{"formula": "MgAl2SiN4", "sg": "Pmn21", "xc": "r²SCAN", "volume [A^3/atom]": 10}
{"formula": "AlNTi2", "sg": "P63/mmc, hexagonal", "xc": "r²SCAN", "mass per unit volume [g cm⁻³]": 4.34, "E_compound − E_competing phases [meV atom⁻¹]": -41, "cohesive energy [eV atom⁻¹]": 5.73, "density of states at the Fermi level [per eV per atom]": 0.46, "experimental value": "density 4.3 g/cm³ (H phase, from X-ray lattice parameters)"}
{"formula": "Li2SnTe3(010) slab", "sg": "Cmc21, orthorhombic", "xc": "r²SCAN+rVV10", "surface energy σ [J/m2]": 0.3}
{"formula": "ordered CuSn1.5Si0.5N2", "sg": "R-3m, rhombohedral", "xc": "r²SCAN+rVV10", "volume [A^3/atom]": 14}
{"formula": "MoSe4Ta", "sg": "P-1, triclinic", "xc": "r²SCAN+rVV10", "volume [A^3/atom]": 22}
{"formula": "LaZn2", "sg": "Imma", "xc": "the RPA on formation and cohesion (on r²SCAN's orbitals)", "formation energy from exact exchange plus RPA correlation (EXX+RPA) [eV atom⁻¹]": -0.35, "experimental value": "formation enthalpy -101.1 kJ/mol (powder, 298 K, solution calorimetry in liquid tin)"}
{"formula": "HfO3Zn", "sg": "Pca21, orthorhombic", "xc": "r²SCAN", "computed smallest direct band-gap energy Eg,dir [eV]": 3.72}
{"formula": "iron(III) oxide (Fe2O3)", "sg": "C2/m, monoclinic", "xc": "r²SCAN+U", "largest atom-resolved magnetic moment [μ_B]": 4.06, "magnetic polarization J [T]": 0.00, "energy gain of the FM state over the most stable alternative spin configuration [meV per magnetic atom]": -214, "experimental value": "Fe2O3 (α, R-3c): ordered moment 4.9 μB (for Fe, 4.2 K); Fe2O3 (γ (maghemite)): saturation magnetisation 0.52 T (saturation)"}
{"formula": "NbRu", "sg": "R-3m, rhombohedral", "case": "no spin", "xc": "r²SCAN", "mass per unit volume [g cm⁻³]": 10.16, "cohesive energy [eV atom⁻¹]": 6.61, "density of states at the Fermi level [per eV per atom]": 0.867}
{"formula": "Ga5Si", "sg": "P4/mmm, tetragonal", "xc": "r²SCAN", "net spin moment [μB per atom]": 0.0}
{"formula": "w-indium(III) nitride", "case": "no spin", "xc": "r²SCAN", "enthalpy of formation [eV atom⁻¹]": -0.1, "experimental value": "InN (P63mc): formation enthalpy -4.8 kcal/mol (298 K)"}
{"formula": "FeRhAl2", "sg": "P4/mmm", "xc": "r²SCAN", "volume [A^3/atom]": 13}
{"formula": "Al2O6RuV", "sg": "R32, rhombohedral", "xc": "r²SCAN+U", "volume [A^3/atom]": 9}
{"formula": "Cu3FeGaO9Rh3", "sg": "P3m1, trigonal", "xc": "r²SCAN+U", "largest atom-resolved magnetic moment [μ_B]": 4.02, "energy gain of the FM state over the most stable alternative spin configuration [meV per magnetic atom]": -14}
{"formula": "Th5AsP3", "sg": "Cm", "xc": "HSE", "computed VBM–CBM gap [eV]": 0.0}
{"formula": "Ca2FeO6Rh", "sg": "P21/c, monoclinic", "xc": "r²SCAN+U", "G-modulus [GPa]": 81, "elastic modulus [GPa]": 209}